Calculated properties

## BeCu2SnSe4 [I-4]
HSE06 results
calculated band-gap energy: 1.31 eV

## magnesium monoxide (MgO) [#186]
HSE06 results
calculated band-gap energy: 5.25 eV
expt.: MgO (rock salt, Fm-3m): band gap = 7.7 eV

## ordered In0.8Ga0.2P [#82], uniaxial [100] strain of -1.5%
PBEsol results
calculated band-gap energy: 0.72 eV
expt.: unstrained In0.8Ga0.2P (alloy, F-43m): band gap = 1.54 eV (single crystal, 300 K, direct, absorption)

## SnSiC [#164], uniaxial [1-100] strain of +1.5%
rVV10 results
calculated band-gap energy: 0.00 eV

## hexagonal Mn3Ge, -2.25% strain along [0001], no Poisson relaxation
HSE06 results
calculated band-gap energy: 0.00 eV
expt.: unstrained Mn3Ge (phase not stated): band gap = 0 eV (a metal, no gap)

## Sc5Al3N8 [R-3m]
HSE06 results
calculated band-gap energy: 1.51 eV

## mercury(II) telluride (HgTe) [#216], (110) biaxial strain, ε = +1%
HSE06 results
calculated band-gap energy: 0.00 eV
expt.: unstrained HgTe (F-43m): band gap = 0 eV (a semimetal, at an unstated temperature)

## BaSr2O3 [#164]
DSH results
calculated band-gap energy: 5.62 eV

## AlB2N3 [#119], (001) biaxial strain, ε = +0.5%
RS-DDH results
calculated band-gap energy: 5.05 eV

## ScInS3 [#11], uniaxial [010] strain of -0.75%
HSE06+D3 results
calculated band-gap energy: 2.81 eV

## CaLaAgGa [#216], lattice fixed to that of CaLaCuGa
HSE06 results
calculated band-gap energy: 0.00 eV

## 3R-tantalum(IV) selenide, +4.5% shear deformation between [1-100] and [11-20]
HSEsol results
calculated band-gap energy: 0.00 eV
expt.: unstrained TaSe2 (R3m): band gap = 0 eV (a metal, no gap)

## InGaAlP2As [#8]
LDA results
calculated band-gap energy: 0.73 eV

## cubic trisilicon tetranitride, +2.4% strain along [001], no Poisson relaxation
M06 results
calculated band-gap energy: 5.51 eV
expt.: unstrained Si3N4 (cubic spinel, Fd-3m): band gap = 4.8 eV (powder, soft X-ray absorption and emission spectroscopy)

## TiTa2C3 [Immm], on the lattice of HfTa2C3
PBEsol results
calculated band-gap energy: 0.00 eV

## YVO4 [I41/amd]
SCAN0 results
calculated band-gap energy: 5.48 eV
expt.: band gap = 3.8 eV (zircon, single crystal, optical absorption and reflectance)